Simulation summary

Calculations on HfVTiN3 [P3m1] with PBEsol yield a unit-cell parameter a of 3.039 Å, a unit cell dimension c of 7.301 Å, a mass density of 9.081 g cm⁻³ and a ⟨dNN⟩ of 2.116 Å.
With r2SCAN, we obtain for ordered BeTe0.25Se0.75 [P-43m] a unit-cell parameter a of 5.296 Å, a mass density of 4.477 g cm⁻³ and a ⟨dNN⟩ of 2.280 Å.
Calculations on Ti4NbN5 [R-3m] (+1.5% uniaxial strain along [0001]) with LDA yield a unit-cell parameter a of 2.960 Å, a unit cell dimension c of 37.23 Å, a mass density of 6.250 g cm⁻³, a ⟨dNN⟩ of 2.101 Å, a shortest center-to-vertex distance in the Ti coordination polyhedron of 2.084 Å and a maximum first-shell Ti–neighbour separation r_max of 2.099 Å.
With PBE, we obtain for CoNiSi2 [Pmn2_1] (+2% biaxial strain in the (100) plane) a unit-cell parameter a of 3.052 Å, a lattice constant b of 5.326 Å, a unit cell dimension c of 5.917 Å, a mass density of 6.002 g cm⁻³, a ⟨dNN⟩ of 2.290 Å and a shortest center-to-vertex distance in the Co coordination polyhedron of 2.304 Å.
With PBEsol, we obtain for YSc6N7 [R-3m] (-1% biaxial strain in the (0001) plane) a unit-cell parameter a of 3.171 Å, a unit cell dimension c of 55.18 Å, a mass density of 4.736 g cm⁻³, a ⟨dNN⟩ of 2.246 Å, a shortest center-to-vertex distance in the Y coordination polyhedron of 2.341 Å and a maximum first-shell Y–neighbour separation r_max of 2.341 Å.
With PBEsol, we obtain for FeB-type TiSi a unit-cell parameter a of 6.455 Å, a lattice constant b of 3.622 Å, a unit cell dimension c of 4.963 Å, a mass density of 4.348 g cm⁻³, a ⟨dNN⟩ of 2.468 Å and a minimum nearest-neighbour distance for Ti of 2.544 Å. Experimentally, it has a = 6.55, b = 3.64, c = 4.99 Å (published cell of synthetic TiSi, on the paper's own axes) and a density of 4.34 g/cm³ (FeB type).
Calculations on MoCrO6 [Pm] with PBE+D3(BJ) yield a unit-cell parameter a of 4.291 Å, a lattice constant b of 6.143 Å, a unit cell dimension c of 4.954 Å, a mass density of 3.393 g cm⁻³, a ⟨dNN⟩ of 1.667 Å and a cell angle beta (conventional cell) of 113.9 °.
With PBE+U, we obtain for Sr4MnVO8 [Cmmm] a unit-cell parameter a of 5.573 Å, a lattice constant b of 12.47 Å and a unit cell dimension c of 5.573 Å.
Calculations on HP3-SiS2 with LDA yield a unit-cell parameter a of 5.371 Å, a unit cell dimension c of 8.619 Å, a mass density of 2.463 g cm⁻³ and a ⟨dNN⟩ of 2.129 Å. Experiment gives SiS2 (I-42d) a = 5.42, c = 8.718 Å (X-ray diffraction). Experiment gives SiS2 (orthorhombic, Ibam) a density of 2.02 g/cm³.
With PBEsol, we obtain for InVC2 [R3m] a unit-cell parameter a of 3.404 Å, a unit cell dimension c of 16.30 Å, a mass density of 5.782 g cm⁻³, a ⟨dNN⟩ of 1.943 Å, a shortest center-to-vertex distance in the V coordination polyhedron of 1.792 Å and a maximum first-shell V–neighbour separation r_max of 2.017 Å.
Calculations on Mg5Hg3S4Se4 [R3m] (-1.5% biaxial strain in the (0001) plane) with PBE yield a unit-cell parameter a of 4.144 Å, a unit cell dimension c of 83.59 Å, a mass density of 4.679 g cm⁻³, a ⟨dNN⟩ of 2.540 Å, a shortest center-to-vertex distance in the Mg coordination polyhedron of 2.463 Å and a maximum first-shell Mg–neighbour separation r_max of 2.596 Å.
Calculations on Sr2MgIrO6 [Fm-3m] with PBE (remark: not the ground state) yield a unit-cell parameter a of 7.952 Å, a mass density of 6.444 g cm⁻³, a ⟨dNN⟩ of 2.121 Å, a shortest center-to-vertex distance in the Ir coordination polyhedron of 1.935 Å and a maximum first-shell Ir–neighbour separation r_max of 1.935 Å.
Calculations on Ti7NiSi8 [Cm] (-4.5% biaxial strain in the (001) plane) with PBE yield a unit-cell parameter a of 9.477 Å, a lattice constant b of 6.902 Å, a unit cell dimension c of 6.960 Å, a mass density of 4.512 g cm⁻³, a ⟨dNN⟩ of 2.397 Å and a shortest center-to-vertex distance in the Si coordination polyhedron of 2.313 Å.
With PBEsol, we obtain for NaKNiF4 [I4mm] (-2.4% biaxial strain in the (001) plane) a unit-cell parameter a of 3.861 Å, a unit cell dimension c of 12.56 Å, a mass density of 3.491 g cm⁻³, a ⟨dNN⟩ of 2.104 Å, a shortest center-to-vertex distance in the Na coordination polyhedron of 2.437 Å and a maximum first-shell Na–neighbour separation r_max of 2.737 Å.
Calculations on Li6O2ClBr [P4/mmm] (+2.4% uniaxial strain along [001]) with PBE yield a unit-cell parameter a of 3.911 Å, a unit cell dimension c of 8.065 Å, a mass density of 2.543 g cm⁻³, a ⟨dNN⟩ of 2.130 Å, a shortest center-to-vertex distance in the Li coordination polyhedron of 1.956 Å and a maximum first-shell Li–neighbour separation r_max of 2.062 Å.
Calculations on hexagonal GaS (-1.6% biaxial strain in the (0001) plane) with PBE+D3(BJ) yield a unit-cell parameter a of 3.531 Å, a unit cell dimension c of 15.50 Å, a mass density of 4.038 g cm⁻³, a ⟨dNN⟩ of 2.325 Å, a shortest center-to-vertex distance in the S coordination polyhedron of 2.325 Å and a maximum first-shell S–neighbour separation r_max of 2.325 Å. Experiment gives unstrained GaS (P63/mmc) a = 3.59 Å and a density of 3.86 g/cm³ (298 K).